First-principles data

| Crystal | Symmetry | Case | Theory | Remark | Result | experiment |
|---|---|---|---|---|---|---|
| MgLu2O4 | I4/mmm | - | SevenNet-0 (machine-learned potential) | - | volume 11.7 Å³ per atom | - |
| LiZnN | P$\bar{4}$3m | - | PBE | doubtful | ε$_s$ 20.2 | - |
| Hf$_3$ZrTi$_2$N$_6$ | Pm | -0.75% biaxial strain in the (001) plane | PBE | - | volume 11.0 Å³ per atom | - |
| Ni4TiSiO8 | F-43m | on the lattice of Ni4TiGeO8 | PBEsol+U | - | maximum spin magnetic moment on a single atom 1.678 Bohr magnetons | - |
| wurtzite BP | P6$_3$mc | - | PBE | - | lowest q = 0 optical phonon frequency ν$_{opt}$ (minus sign if imaginary) 215.4 cm^-1; mean high-frequency relative permittivity 9.131 | BP (zinc-blende, F-43m): electronic permittivity = 8.2 |
| PbGe$_5$C$_2$ | P3m1 | at 1 GPa | revPBE | - | density of electronic states g(E) within roughly 0.4 eV on either side of the Fermi level 0.184 states/eV per atom | - |
| W$_4$N$_3$ | I4/mmm | at 4 GPa | PBE | - | volume 11.1 Å³ per atom | - |
| VNbS$_4$ | I$\bar{4}$m2 | - | PBE | doubtful: it includes the strain energy of another functional's geometry | ΔE relative to Cmmm 91.70 meV per atom | - |
| CrSb$_2$ | Pnn2 | - | PBEsol | - | volume 21.9 Å³ per atom | CrSb2 (Pnnm): volume = 22.59 Å³/atom (diffraction) |
| ordered InP$_{0.2}$As$_{0.4}$Sb$_{0.4}$ | R3m | at 0.5 GPa | SevenNet-0 (machine-learned potential) | - | volume 31.2 Å³ per atom | - |
| Na$_3$AuBr$_4$ | I4/mmm | - | PBE+D3 | - | hole effective mass (harmonic mean over directions) 0.548 mₑ | - |
| SrPbNb$_2$O$_6$ | P4/mmm | - | r²SCAN+rVV10 | - | density of electronic states g(E) within roughly 0.2 eV on either side of the Fermi level 0.317 states/eV per atom | - |
| tetragonal BiOCl | P4/nmm | - | PBE+D3(BJ) | - | m$_e$* 0.38 mₑ | - |
| KLuS$_2$ | R$\bar{3}$m | - | PBE0@PBE | - | theoretical energy gap 4.13 eV | optical gap = 4.03 eV (at room temperature, by photoluminescence excitation, on Eu-doped single-crystalline platelets) |
| β-CdAu | - | - | LDA | - | volume 17.8 Å³ per atom | volume = 18.30 Å³/atom (diffraction) |
| ordered Hf$_{0.5}$Zr$_{0.5}$ | Pm$\bar{3}$m | - | SCAN | - | volume 22.0 Å³ per atom | - |
| ordered Cd$_{0.25}$Zn$_{0.75}$Se | P3m1 | - | HSE06 | - | theoretical energy gap 2.02 eV | Cd0.25Zn0.75Se (alloy, F-43m): band gap = 2.46 eV (film, 15 K, photoluminescence) |
| alpha-Ga$_2$O$_3$ | - | - | HSE06+D3(BJ) | - | theoretical smallest valence-to-conduction band gap at the same k-point 4.344 eV | smallest direct gap = 5.32 eV (corundum) |
| BiPS$_4$ | I$\bar{4}$ | - | PET-OMAD-S+D3(BJ) (machine-learned potential) | - | volume 21.7 Å³ per atom | BiPS4 (Ibca): volume = 24.13 Å³/atom (diffraction) |
| BaSr$_2$Ru$_3$O$_9$ | Cmmm | -1.5% biaxial strain in the (100) plane | SevenNet-l3i5 (machine-learned potential) | - | energy relative to the unstrained structure 4.531 meV per atom; mean in-plane stress (negative in compression) -3.687 GPa | - |
| Zr$_5$Te$_2$Se$_2$ | C2/m | - | MACE-MPA-0 (machine-learned potential) | - | lowest q = 0 optical phonon frequency ν$_{opt}$ (minus sign if imaginary) 75.65 cm^-1 | - |
| CaGa$_2$ | P6$_3$/mmc | - | PBEsol | - | volume 20.4 Å³ per atom | - |
| TiSn2S3Se3 | P3m1 | +1.6% biaxial strain in the (0001) plane | r²SCAN+rVV10 | - | theoretical energy gap 0.45 eV | - |
| BiSc$_3$Se$_2$Te$_4$ | R3m | - | optB88-vdW | doubtful: it includes the strain energy of another functional's geometry | E$_f$ -1.15 eV atom⁻¹ | - |
| ZrNbRu$_2$Si$_2$ | Pm | - | PET-OMAD-S (machine-learned potential) | - | volume 15.0 Å³ per atom | - |
| ordered TiTa$_{0.5}$Nb$_{0.5}$O$_4$ | Pm | +2.4% biaxial strain in the (100) plane, other dimensions held | PBEsol | - | average nearest-neighbour interatomic distance 1.985 angstrom; d$_{min}$(O–first shell) 1.945 angstrom; distance from oxygen to the furthest atom in its first coordination sphere 2.168 angstrom | - |
| graphite (C) | P6$_3$/mmc | -1.6% biaxial strain in the (0001) plane | rev-vdW-DF2 | - | volume 8.4 Å³ per atom | unstrained C (P63/mmc): volume = 8.82 Å³/atom (diffraction) |
| Sr$_2$TiNbO$_6$ | P4/mmm | +2.25% biaxial strain in the (001) plane | revTPSS | - | density of electronic states g(E) within roughly 0.2 eV on either side of the Fermi level 0.215 states/eV per atom | - |
| MgCd$_4$ZnS$_6$ | P3m1 | -1.2% biaxial strain in the (10-10) plane | PET-MAD-S 1.6 (machine-learned potential) | - | energy relative to the unstrained structure 1.714 meV per atom; mean in-plane stress (negative in compression) -0.979 GPa | - |
| CsAu3O2 | P-3m1 | -2.25% biaxial strain in the (10-10) plane | PBE | - | volume 28.3 Å³ per atom | - |
| MgSnO$_2$ | P3m1 | - | PET-OMat-S (machine-learned potential) | without LO-TO splitting | top zone-centre optical mode 518 cm^-1 | - |
| GeSiC | P3m1 | - | MACE-MPA-0 (machine-learned potential) | - | E$_f$ 0.31 eV atom⁻¹ | - |